Compound  Space group  Theory  Bulk modulus [GPa]  measured
cubic potassium hexachlorotellurate(IV)  Fm-3m, cubic  r2SCAN+rVV10  19  -
PdCuAsO  P4/nmm, tetragonal  r²SCAN  78  -
EuSbO4  P21/c  r²SCAN  153  -
Ca2MgSi2O7 (dicalcium magnesium disilicate)  P-421m, tetragonal  r²SCAN  97  bulk modulus = 93.5 GPa (powder, synchrotron X-ray diffraction)
Mg4PdCu2  R-3m  r²SCAN  66  -
Pt3Si  P21/m, monoclinic  r²SCAN  212  -
BaBiAuSe3  P21/m, monoclinic  r2SCAN+rVV10  42  -
Ba13Sn8Si6As22  I-42m  r2SCAN+rVV10  38  -
kappa-Hf9Mo4Ge  -  r²SCAN  144  -
Sr2Cu3Ga5  P-4m2  r²SCAN  67  -
RhIrGe4  C2/c  r²SCAN  147  -
CaY2Ag3  P4/mmm, tetragonal  r²SCAN  58  -